Calculated properties

Ba2 Ga2 Pd1 (C2/m, monoclinic) / GGA-PBEsol / volume: 28.2 Å³ per atom
Ba1 Ca1 Co1 N1 Na1 (Imma, orthorhombic) / SevenNet-0 (machine-learned potential) / volume: 23.1 Å³ per atom
Ge2 Nb2 Ta1 (P4/mbm, tetragonal) / PET-MAD-S 1.6 (machine-learned potential) / volume: 16.6 Å³ per atom
Na2LiWO3F3 (R3) / PET-MAD-S 1.6 (machine-learned potential) / volume: 12.3 Å³ per atom
Cu1 Ni4 (I4/m, tetragonal) / PET-OMat-S (machine-learned potential) / volume: 10.9 Å³ per atom
Au1 Bi1 Sr1 (P$\bar{6}$m2, hexagonal) / r²SCAN / volume: 30.7 Å³ per atom [expt.: Au1 Bi1 Sr1 (P63/mmc): volume = 28.80 Å³/atom (diffraction)]
Al3 Cu1 Si2 Y3 (P$\bar{6}$2m, hexagonal) / r²SCAN / volume: 19.2 Å³ per atom
Cd2SPo (I-42d) / PET-MAD-S 1.6 (machine-learned potential) / volume: 31.1 Å³ per atom
Ge1 Li4 O4 (Cmcm, orthorhombic) / MACE-MPA-0 (machine-learned potential) / volume: 10.1 Å³ per atom [expt.: volume = 9.60 Å³/atom (diffraction)]
Ca2 Hf1 Ir4 Zr3 (C222, orthorhombic) / SevenNet-0 (machine-learned potential) / volume: 22.6 Å³ per atom
Ag4Ge2S4TeSe (Cm) / HSE / volume: 24.6 Å³ per atom
Ir1 Zn1 Zr2 (P2$_{1}$/m, monoclinic) / PET-OMat-S (machine-learned potential) / volume: 18.9 Å³ per atom
Cd8 Mg2 S6 Se3 Te1 (Pm, monoclinic) / HSE / volume: 27.0 Å³ per atom
Co2 Mn1 Pb1 (Fm$\bar{3}$m, cubic) / r2SCAN+rVV10 / volume: 13.8 Å³ per atom
Ag1 Sn1 (I4/m, tetragonal) / GGA-PBEsol / volume: 21.9 Å³ per atom
ScTl5S4 (C2/m) / r2SCAN+rVV10 / volume: 27.0 Å³ per atom
Ca2 Ge1 Si1 Sr2 (Imma, orthorhombic) / SevenNet-l3i5 (machine-learned potential) / volume: 31.9 Å³ per atom
rock-salt ZrN (Fm-3m) / r²SCAN / volume: 12.1 Å³ per atom [expt.: volume = 11.99 Å³/atom (diffraction)]
Ag3 Au2 Pd1 Sn8 (Pm, monoclinic) / GGA-PBEsol / volume: 23.0 Å³ per atom
Cl5 Cs2 O1 W1 (I4mm, tetragonal) / r²SCAN / volume: 29.8 Å³ per atom
Ba1 S5 Sn1 Sr3 (Cm, monoclinic) / GGA-PBEsol / volume: 27.3 Å³ per atom
La6 O2 Sn3 (I4/mmm, tetragonal) / SevenNet-0 (machine-learned potential) / volume: 29.3 Å³ per atom
Ta4PtNi (P4/mcc) / r2SCAN+rVV10 / volume: 16.4 Å³ per atom
alpha-As2Te3 (C2/m) / HSE06+D3 / volume: 28.6 Å³ per atom [expt.: volume = 28.47 Å³/atom (diffraction)]